First-principles data

Within OFR2, a (010) film of Ga2PAs (about 14 Å thick ({11-20} on the underlying hexagonal axes), with Sb for the outermost As) is found to have a calculated band gap of 0.67 eV.
Within HISS, Zr2IrPtCu2Al2 [P-4m2, No. 115] is found to have a density of states within about 0.4 eV of the Fermi level of 0.391 states/eV per atom.
Within r²SCAN+rVV10, a neutral titanium monovacancy (14-fold site) in Ti2Ni2Cu2InAl [P-4m2, No. 115] (32-atom host supercell) is found to have a density of states within about 0.4 eV of the Fermi level of 0.523 states/eV per atom.
Within WC, the (010) surface of CsCNSe [Pnma] (9.5 Å film) (remark: doubtful: it includes the strain energy of another functional's geometry) is found to have a surface energy of 0.10 J/m².
Ta2W3MoN6 [Cm, No. 8] was studied in DFT-r2SCAN, where its density of states within about 0.4 eV of the Fermi level equals 0.451 states/eV per atom.
Within DFT-HSE06, La2PdGa10 [I4/mmm, No. 139] is found to have a calculated band gap of 0.00 eV.
Within DFT-PBEsol, a neutral Si vacancy (next to 5 Si, 3 Ti and 2 V) in TiV2Si6 [C222] (36-atom cell, from the pure elements) is found to have a defect formation energy of 2.96 eV.
YScAs(1 0 0) surface [P4/nmm, No. 129] (10.2 Å slab) was studied in DFT-r2SCAN, where its work function equals 3.42 eV.
Within DFT-PBEsol, a palladium dopant on a platinum site (next to 6 Te) in Pt2Te3 [R-3m, No. 166] (sublattice concentration 1/16) is found to have a substitution energy of 0.21 eV.
Within DFT-r2SCAN, CsIrS2 [P63/mmc, No. 194] is found to have a lattice constant a of 3.761 Å, a lattice constant c of 14.60 Å, a density of 7.228 g/cm³, a mean distance to the nearest neighbour of 2.661 Å and a shortest distance between two atoms of 2.427 Å.
Within DFT-r2SCAN, the (10-10) surface of TiCoAl [P-62m] (8.0 Å film) is found to have a density of states within about 0.2 eV of the Fermi level of 0.595 states/eV per atom, a spin polarisation near the Fermi level of 6.82 % and a largest spin moment on one atom of 0.840 μB.
A gold dopant on a silver site in Ca4Ag2ZnGa [R-3m, No. 166] (sublattice concentration 1/8) was studied in DFT-HSE06, where its density of states within about 0.4 eV of the Fermi level equals 0.507 states/eV per atom.
K2SCl6 [C2/m, No. 12] was studied in DFT-HSE06, where its energy of formation equals -0.96 eV per atom.
The (010) surface of Cu2V2O7 [Fdd2] (10.2 Å film) was studied in DFT-HSE06 (remark: not the ground state), where its electron affinity equals 5.23 eV.
A neutral yttrium monovacancy (8-fold site) in Mg3Y2 [P4/mmm, No. 123] (40-atom host supercell) was studied in DFT-HSE06, where its density of states within about 0.4 eV of the Fermi level equals 0.663 states/eV per atom.
Within vdW-DF2, the (100) surface of PbCdZn2Se4 [I-4] (15.3 Å film) is found to have a calculated smallest direct gap of 1.337 eV.
Within r²SCAN+D3(BJ), Ni5AsTe2 [Fmmm] is found to have a volume of 15.9 Å³ per atom.
Within DFT-PBEsol, La2Ni2In [P4/mbm] is found to have an energy of formation of -0.44 eV per atom.
Within HISS, SnGe3 [I-42d, No. 122] is found to have a density of states within about 0.4 eV of the Fermi level of 0.008 states/eV per atom.
A neutral sulfur-on-hafnium antisite defect in HfZrS3Te [P-3m1, No. 164] (36-atom host supercell) was studied in HSE06+D3(BJ), where its density of states within about 0.4 eV of the Fermi level equals 0.202 states/eV per atom.
Within DFT-HSE06, a neutral Mn vacancy (site 2 of 2) in Mn6IrCo [P-6m2] (24-atom cell) is found to have a density of states within about 0.4 eV of the Fermi level of 0.728 states/eV per atom.
Within DFT-PBEsol, MgCu2Se2(11-20) surface [R-3m, No. 166] (11.7 Å slab) is found to have a surface energy of 0.52 J/m².
Within DFT-r2SCAN, a hafnium dopant on a vanadium site (8-fold site) in V3Ru5 [Pbam, No. 55] (sublattice concentration 1/12) (remark: doubtful) is found to have a substitution energy of 0.45 eV.
Ti2RuNi2Al5(1 0 1) surface [P4/mmm, No. 123] (5.7 Å slab) was studied in r²SCAN+rVV10, where its work function equals 3.96 eV.
V5S4 [I4/m, No. 87] was studied in DFT-r2SCAN, where its volume equals 14.0 Å³ per atom. Experimentally, V5S4 (I4/m) has a volume of 14.47 Å³/atom (diffraction).
A neutral tellurium monovacancy (site 2 of 2) in NbW2S4Te2 [P1, No. 1] (36-atom host supercell) was studied in r²SCAN+rVV10, where its density of states within about 0.4 eV of the Fermi level equals 0.361 states/eV per atom.
HfZr3Se4Te4 [Cm, No. 8] was studied in r²SCAN+D3(BJ), where its lattice constant a equals 27.02 Å, its lattice constant b equals 3.878 Å, its lattice constant c equals 6.695 Å and its β of the conventional cell equals 104.1 °.
Within N12, a titanium dopant on a scandium site in Sc2Ir6B [Fm-3m, No. 225] (sublattice concentration 1/8) is found to have a density of states within about 0.4 eV of the Fermi level of 0.447 states/eV per atom.
Within AM05, Au4GeSb3 [Pm-3m] is found to have a density of states within about 0.4 eV of the Fermi level of 0.445 states/eV per atom.
Within HSE12s, LaVN2 [P31] is found to have a density of states within about 0.4 eV of the Fermi level of 0.463 states/eV per atom.
AuAl8(0 0 1) surface [I4/mmm, No. 139] (4.0 Å slab) was studied in DFT-r2SCAN, where its mean distance to the nearest neighbour equals 2.636 Å, its distance between the film's outermost nuclei equals 3.061 Å and its shortest distance between two atoms equals 2.598 Å.
MnPt2Al(1 1 0) surface [P4/mmm, No. 123] (16.1 Å slab) was studied in PBEsol+DMFT (remark: not the ground state), where its largest lasting moment of a d shell in the paramagnet equals 4.192 μB and its largest instantaneous moment of a d shell equals 4.257 μB.